Computed values

Fe2MnSi [Fm-3m, #225], uniaxial strain ∥ [001]: -0.75% by HSE06 (remark: doubtful) → energy relative to the unstrained cell -100.6 meV/atom, uniaxial stress, positive in tension 9.425 GPa
Ba2Bi3 [Immm, #71], +2% isotropic strain within the (001) plane by PBEsol → density of states within about 0.2 eV of the Fermi level 0.487 states/eV per atom, energy relative to the unstrained cell 7.708 meV/atom, mean in-plane stress, positive in tension 1.585 GPa
H4LaLu [P4/mmm, #123], (1+1) SL by LAK → energy of formation -0.73 eV per atom
ZrAgZn4 [F-43m] by HSE06 → lowest optical phonon at the zone centre (negative if imaginary) 72.61 cm⁻¹
CoCuRhTi [F-43m, #216] by r2SCAN → net moment 0.15 μB per atom
CdMgPd3Si [R3m, #160], under uniaxial strain of +1.6% in the [1-100] direction, other dimensions fixed by PBEsol → density of states within about 0.2 eV of the Fermi level 0.216 states/eV per atom, energy relative to the unstrained cell 2.688 meV/atom, uniaxial stress, positive in tension 3.288 GPa
fluorite-type CoSi2 [Fm-3m], +1% biaxial strain in the (110) plane by PBEsol → resistivity at 300 K 9.6 μΩ cm [experimental value: unstrained CoSi2 (fluorite, Fm-3m): resistivity 15 μΩ cm (298 K, approximate)]
L21 InNi2Ti by r2SCAN+rVV10 → energy of formation -0.39 eV per atom [experimental value: formation enthalpy -114 kJ/mol, or -0.2954 eV/atom (298 K, direct reaction calorimetry)]
Cu2MgTa [P4/mmm, #123] by HSE06 (remark: without LO-TO splitting) → top optical phonon 256 cm⁻¹
CuPd2Zn [Fm-3m, #225], +0.8% isotropic strain within the (110) plane by PBEsol → computed band gap 0.00 eV
AuPrSn [P63mc, #186], using the PrAuGe cell parameters by PBEsol+U (remark: doubtful: the run may have ended in a false, metastable or unconverged electronic or spin state) → net moment 0.75 μB per atom
Au2Mo3V3 [R32, #155], using the V3Mo3Ni2 cell parameters by r2SCAN → mean distance to the nearest neighbour 2.436 Å, mean distance from the Au site to its 12 nearest neighbours 2.661 Å
Ru5Ti2W [Fmm2, #42] by HSE06 (remark: doubtful: it relaxed to a cell whose proportions differ from the given one's by over 8%) → energy of formation -0.32 eV per atom
tetradymite-type Bi2Se2Te, at a pressure of 6 GPa by rev-vdW-DF2 → volume 27.5 Å³ per atom [experimental value: Bi2Se2Te (R-3m) at ambient pressure: volume 29.43 Å³/atom (diffraction)]
Au2BaBi2Ca [P-3m1, #164] by HSE06 → shear modulus (Hill average) 24.77 GPa, Young's modulus (Hill average) 62.61 GPa, elastic constant C11 112.6 GPa, elastic constant C12 50.04 GPa, elastic constant C13 18.00 GPa, elastic constant C33 48.91 GPa
KRhTe2 [P-3m1] by r2SCAN+D3(BJ)-ATM → mean electron mass 0.28 electron masses